First-principles data

formula  symmetry  system  method  remark  result  experiment
HfTi3  Imm2  (100) surface, 7.5 Å film  DFT-PBE  doubtful: it includes the strain energy of another functional's geometry  γ_surf 1.96 J/m²  -
rhombohedral trinickel disulfide  -  (0001) slab, 7.0 Å thick film  DFT-PBEsol  -  γ_surf 1.54 J/m²  -
Sb2S3  R-3m  sheet, 1 layer  PBE+D3  -  ΔEf -0.22 eV/atom  -
MoSi  P213  (001) surface, 7.3 Å film  DFT-PBEsol  -  workfunction 4.26 eV  -
In4PAs3  Amm2  Sn substituting for As (site 2 of 2), 16.7% Sn  DFT-PBEsol  -  a-axis length 4.300 angstrom; unit cell dimension b 8.673 angstrom; c-axis length 12.14 angstrom; ⟨dNN⟩ (dopant site, 4-fold coordination) 2.726 angstrom; relative change in volume per atom 2.800 %  -
monoclinic ZrO2  P21/c  (001) surface, 10.4 Å film  HSE06@PBE  -  calculated energy gap 5.44 eV  bulk ZrO2 (P21/c): band gap = 5.5 eV
V2RuCoSi2  Pmn21  -  DFT-r2SCAN  -  calculated energy gap 0.00 eV  -
alpha-tellurium monoiodide  -  2D form, 1-layer  PBE+D3(BJ)  -  CBM depth below vacuum 4.56 eV  -
lead cadmium telluride PbCdTe2  R-3m  (10-10) slab, 5.2 Å thick film  DFT-PBEsol  -  calculated smallest valence-to-conduction band gap at the same k-point 0.646 eV  -
tantalum niobium carbide TaNb2C3  Immm  (010) slab, 9.0 Å thick film  DFT-PBE  -  γ_surf 1.47 J/m²  -
K  Im-3m  (111) surface, 21.2 Å film  MACE-MPA-0 (machine-learned potential)  -  γ_surf 0.08 J/m²  K (bcc, Im-3m): mean surface energy = 0.149 J/m²
silicon dioxide  C2  aluminum incorporated on the silicon sublattice (site 2 of 4), with 12.5% aluminum  DFT-PBE  -  calculated widest DOS gap near the Fermi level EF 5.425 eV; calculated gap between the highest occupied and lowest unoccupied levels 0.027 eV  undoped SiO2 (phase not stated): band gap = 9.0 eV (indirect)
ordered ZnSe0.5Te0.5  P3m1  neutral selenium interstitial, vs. pure elements, 36 atoms/cell  PET-MAD-S 1.6+D3(BJ) (machine-learned potential)  -  E_f 1.54 eV  -
niobium molybdenum sulfide NbMoS4  P-6m2  neutral vacant molybdenum site, vs. pure elements, 24 atoms/cell  r²SCAN+rVV10  -  E_f 7.01 eV  -
BiSb3Se2Te4  -  germanium incorporated on the antimony sublattice (site 2 of 3) in a sheet, on 1 of 6 sublattice sites  DFT (LDA)  -  workfunction 5.13 eV  -
barium aluminum tantalate  Fm-3m  neutral vacant tantalum site, cell size N_atoms = 40  DFT-PBE  -  net spin magnetisation per cell 5 Bohr magnetons; maximum local spin moment 0.418 Bohr magnetons  -
gold  -  thin film exposing the (111) face, about 12 Å thick, with aluminum in place of the outermost gold  DFT-r2SCAN  -  mean density of states in a window of roughly ±0.2 eV centred on EF 0.382 states/eV per atom  -
ordered BiSbSe0.5Te2.5  Cm  -  PBE+D3(BJ)  -  a-axis length 20.07 angstrom; unit cell dimension b 4.286 angstrom; c-axis length 7.417 angstrom; density 7.229 g/cm3; mean NN distance 3.036 angstrom; lattice parameter β (conventional cell) 97.07 deg  -
La2Ni2In intermetallic  P4/mbm  (100) slab, 3.8 Å thick film  DFT-PBEsol  -  γ_surf 1.09 J/m²  -
indium(III) phosphide  I-4m2  tin incorporated on the indium sublattice, doped at 1 in 16, biaxially strained by +2% in the (001) plane  DFT-PBE  doubtful: it includes the strain energy of another functional's geometry  substitution energy E_sub 0.82 eV  -
Nb2W2Mo  C2/m  (100) surface, 12.9 Å film  DFT-PBE  doubtful: it includes the strain energy of another functional's geometry  γ_surf 2.84 J/m²  -
titanium  P6/mmm  neutral titanium interstitial, cell size N_atoms = 36  DFT-r2SCAN  -  mean density of states in a window of roughly ±0.4 eV centred on EF 1.007 states/eV per atom  -
TiSiC2  R3m  (11-20) slab, 9.5 Å thick film  DFT-PBE  -  calculated smallest valence-to-conduction band gap at the same k-point 0.963 eV  -
LiO4I  I41/a  -  MACE-MPA-0+D3(BJ) (machine-learned potential)  doubtful: it relaxed to a cell whose proportions differ from the given one's by over 8%  bulk modulus B 27 GPa  -